With SCAN, we obtain for fluorite-type CoSi$_{2}$ a volume of 12.4 Å³/atom. In experiments on CoSi2 (Fm-3m), the volume is 12.87 Å³/atom (diffraction).

Calculations on Cd1 O6 Sn2 Zn1 (Cm, #8) (uniaxially strained by -2.25% along [001], zero transverse strain) with DFT-PBE yield a mean electron mass of 0.21 m_e.

With DFT (LDA), we obtain for Al1 O8 Si2 Ta1 (I-4m2, #119) a density of 5.676 g/cm³, a mean distance to the nearest neighbour of 1.677 Å, a lattice constant a of 6.219 Å, a lattice constant c of 5.931 Å and a mean distance from the Al site to its 8 nearest neighbours of 2.090 Å.

Calculations on 4H-SiC (biaxially strained by +0.75% in the (0001) plane) with DFT-PBE yield a strain normal to the (0001) plane of -0.140 %.

Calculations on Al1 B2 In1 N4 (P-4m2, #115) with HSEsol yield a theoretical band gap of 3.12 eV.

With SevenNet-l3i5 (machine-learned potential), we obtain for Cd1 H6 Pt1 (R-3, #148) an energy of formation of 0.08 eV/atom.

With revPBE, we obtain for Ga2 In1 P3 (R3, #146) (external pressure of 3 GPa) a hole mass (harmonic mean over directions) of 0.218 m_e.

With DFT-PBEsol, we obtain for Cd1 Li2 P2 Zn1 (R3m, #160) (+2% biaxial strain in (0001), no Poisson relaxation) a lowest optical phonon at the zone centre (negative if imaginary) of 76.11 cm⁻¹.

Calculations on zinc blende SnGe with PET-OMAD-S (machine-learned potential) yield a shear modulus (Hill average) of 25.37 GPa, a Young's modulus (Hill average) of 64.95 GPa, an elastic constant C11 of 72.30 GPa, an elastic constant C12 of 37.63 GPa and an elastic constant C44 of 32.76 GPa.

Calculations on Al1 In1 O3 (P6$_{3}$/mmc, #194) (uniaxially strained by +1% along [0001]) with DFT-PBEsol yield a volume of 11.0 Å³/atom.

Calculations on PbTiSe3 (Amm2) with MACE-MPA-0 (machine-learned potential) yield a volume of 27.6 Å³/atom.

With vdW-DF-C09, we obtain for Ga2 Se3 (R-3m, #166) a volume of 21.7 Å³/atom. When Ga2 Se3 (Cc) is measured, the volume is 24.56 Å³/atom (diffraction).

With DFT-PBEsol, we obtain for Rb2AgInCl6 double perovskite (Fm-3m, no. 225) ((001)-plane biaxial strain: -1.5%) a mean electron mass of 0.26 m_e.

Calculations on Hf1 Pb1 S2 Sb2 (P4mm, #99) with LAK (remark: doubtful) yield a density of states within about 0.2 eV of the Fermi level of 0.019 states/eV per atom.

Calculations on K1 Lu1 Se1 Te1 (Pmm2, #25) with PET-OMat-S (machine-learned potential) yield a volume of 42.4 Å³/atom.

Calculations on Cd1 Cl3 K1 (Pm-3m, #221) with PBEsol+D3 yield a Poisson's ratio (Hill average) of 0.321, a longitudinal speed of sound in a polycrystal of 4.502 km/s, a transverse speed of sound in a polycrystal of 2.313 km/s and an elastic Debye temperature of 257.6 K.

Calculations on a sheet of SnSSe with DFT-PBE (remark: doubtful) yield a mean electron mass of 0.36 m_e.

Calculations on IrCu2NiAl4 (Pmm2) with DFT (LDA) (remark: doubtful: it includes the strain energy of another functional's geometry) yield an energy of formation of -0.51 eV/atom.

Calculations on B2 IrAl with DFT (r2SCAN) (remark: doubtful) yield a density of states within about 0.2 eV of the Fermi level of 0.226 states/eV per atom.

With DFT-PBE, we obtain for W4NS (I-4m2) (on the lattice of W4CS) a mean distance to the nearest neighbour of 2.233 Å and a mean distance from the N site to its 6 nearest neighbours of 2.258 Å.

With PET-OMat-S (machine-learned potential), we obtain for Ag1 Hg2 In1 Y4 (R-3m, #166) (remark: without LO-TO splitting) a top optical phonon of 137 cm-1.

With MACE-MPA-0 (machine-learned potential), we obtain for Gd1 S1 Se1 (P4/nmm, #129) (+3.38% [100]/[001] shear strain) an energy relative to the unstrained cell of 2.908 meV/atom and a shear stress of 1.266 GPa.

With HSEsol, we obtain for a 2D form of S2 W1 (lattice fixed to that of WSe$_{2}$) an ionization energy of 5.93 eV.

With PET-OMat-S (machine-learned potential), we obtain for Ir1 Nb2 O8 W1 (Cmm2, #35) a bulk modulus of 218 GPa.